Calculated properties

Compound	Symmetry	System	measured	Theory	Average volume per atom [A^3/atom]
Y₅As	R-3m, no. 166	-	-	SevenNet-l3i5 (machine-learned potential)	31
C₄H₃ClN₂	P2₁/c, no. 14	-	-	PET-MAD-S 1.6+D3(BJ) (machine-learned potential)	12
L12 Pd₃V	-	+4.5% axial strain in the [001] direction	unstrained Pd3V (I4/mmm): volume = 14.34 Å³/atom (diffraction)	MEAM (force field)	15
Ir2CdGa	Fm-3m	-	-	hybrid DFT (HSE06)	15
full-Heusler Fe₂TiGe	Fm-3m, no. 225	-	-	SCAN	12
Cd₂GeSe₄	I-42m, no. 121	-	-	MACE-MPA-0 (machine-learned potential)	30
β-lithium nitride	-	-	Li3N (P6/mmm): volume = 11.36 Å³/atom (diffraction)	DFT (r2SCAN)	8
MnCaSb₂	P4/nmm, no. 129	-	-	DFT (r2SCAN)	26